Computed values

Sr$_5$CaCu$_{12}$Si$_6$Se$_{24}$ in C2 was studied in DFT-LDA, where its calculated band gap equals 1.1 eV.
Within HSE06 hybrid DFT, ZnWN$_2$ in P6$_3$mc is found to have a calculated direct band gap of 1.98 eV and a calculated band gap with SOC of 0.56 eV.
Within r2SCAN meta-GGA, CaLu$_2$O$_4$ in Fd$\bar{3}$m is found to have an atomic volume of 15 Å^3/atom. In the lab, CaLu2O4 (Pnma) shows a volume of 13.29 Å³/atom (diffraction).
GdBi15Te15Se16S in P1 was studied in r²SCAN+rVV10, where its enthalpy of formation equals -0.4 eV/atom.
Cs$_3$SbO$_4$ in Pmmn was studied in r2SCAN meta-GGA, where its magnetic moment per atom equals 0.0 Bohr magnetons per atom.
Within DFT (PBEsol), Nb$_5$Tl$_2$Te$_2$ in P4/nmm is found to have a G-modulus of 24 GPa and a tensile modulus of 63 GPa.
A (11$\bar{2}$1)-oriented surface of TaWSi in P$\bar{6}$2m was studied in r2SCAN meta-GGA (remark: on the WSi side of (11−21), C next to W, H to Ta and W), where its dissociation barrier of adsorbed CH$_4$ (r2SCAN) equals 0.30 eV, its transition-state energy E$_{TS}$ for dissociative adsorption of CH$_4$ (r²SCAN) equals -0.13 eV and its CH$_4$ dissociated-state energy with the fragments next to each other (r2SCAN meta-GGA) equals -0.72 eV.
Within r2SCAN meta-GGA, a (11$\bar{2}$0)-oriented surface of δ-Pd$_2$Al$_3$ is found to have a surface energy γ of 1.5 J m-2.
The (100) surface of BeMoO4 in I-4 was studied in r²SCAN+rVV10, where its ionization energy equals 8.8 eV.
Within r2SCAN meta-GGA, HfAuIn in P$\bar{6}$2m is found to have a minimum anti-site pair energy of 0.87 eV.
Within r2SCAN meta-GGA, TaSb$_3$O$_{10}$ in P1 is found to have a magnetic moment per atom of 0.0 Bohr magnetons per atom.
AlTe in R3m was studied in HSE06+D3, where its enthalpy of formation equals -0.4 eV/atom.
Within r²SCAN+rVV10, Sn2Te5 in C2/m is found to have a bulk modulus B of 20 GPa.
Within r²SCANh, Sr$_{23}$CuW$_7$ReO$_{48}$ in P1 is found to have a calculated band gap of 1.7 eV.
Within r2SCAN meta-GGA, MnCoGe2 in P21 is found to have a maximum local moment m$_{max}$ of 2.74 μB, a spontaneous magnetization of 0.00 T, an absolute value of the spin polarization at E$_F$ of 0.00 % and an energetic preference for ferromagnetism over the lowest-lying alternative ordering of -17 meV per magnetic atom.
Mn$_{15}$ReN$_{16}$ in Im$\bar{3}$m was studied in r2SCAN meta-GGA, where its G-modulus equals 118 GPa and its tensile modulus equals 297 GPa.